Simulation summary

Mo3Al2C (P4132), +3% biaxial strain in the (110) plane / r2SCAN / mean atomic volume 13.9 A^3/atom
FeRu₂V₅ (I4/mmm), uniaxial strain ∥ [001]: +2% / r2SCAN / mean atomic volume 12.9 A^3/atom
HfZn₃Zr₂ (I4/mmm), I4/mmm site ordering, fraction of unlike pairs = 56% / PBEsol / mean atomic volume 17.6 A^3/atom
Hf₃Si₄Ta₃ (Amm2), uniaxial strain ∥ [100]: +2% / PBEsol / mean atomic volume 16.7 A^3/atom
Co₄Hf₅Mo (P4/mmm) / r2SCAN / mean atomic volume 16.4 A^3/atom
Ag₃AsO₄ (silver arsenate) (P4̄3n), biaxial ε∥ = -3%, (001) plane / r2SCAN / mean atomic volume 14.2 A^3/atom; vs measured: unstrained Ag3AsO4 (P-43n): volume 14.31 Å³/atom (diffraction)
CGe₃Si₃Zr (P3m1) / GFN1-xTB (tight binding) / mean atomic volume 20.9 A^3/atom
C₆H₁₆I₂N₂Pd (C2/c), at 4 gigapascals / r²SCAN+rVV10 / mean atomic volume 9.0 A^3/atom; vs measured: C6H16I2N2Pd (C2/c) at ambient pressure: volume 10.84 Å³/atom (100 K, diffraction)
Al₂GeMn (Cmcm), biaxial ε∥ = -1.5%, (010) plane / PBEsol / mean atomic volume 14.2 A^3/atom
CuFeO₃SeSr₂ (P4/nmm) / SOGGA / mean atomic volume 14.8 A^3/atom
CSi₄Sn (P3m1) / rev-vdW-DF2 / mean atomic volume 18.3 A^3/atom
Se₆Sn₂V (C2/m), uniaxial strain ∥ [010]: +3% / rev-vdW-DF2 / mean atomic volume 24.3 A^3/atom
CGeSi₆Sn₄ (P1), at 2 gigapascals / r2SCAN / mean atomic volume 21.9 A^3/atom
AlIrMgRh (F4̄3m) / r2SCAN / mean atomic volume 13.8 A^3/atom
Ag₂Al (Cmmm), uniaxial strain ∥ [010]: -1% / PBEsol / mean atomic volume 16.1 A^3/atom
Se (P42/mnm) / rVV10 (remark: doubtful: the k-mesh, or the interpolation on it, may be too coarse) / mean atomic volume 27.2 A^3/atom; vs measured: Se (P21/c): volume 30.28 Å³/atom (diffraction)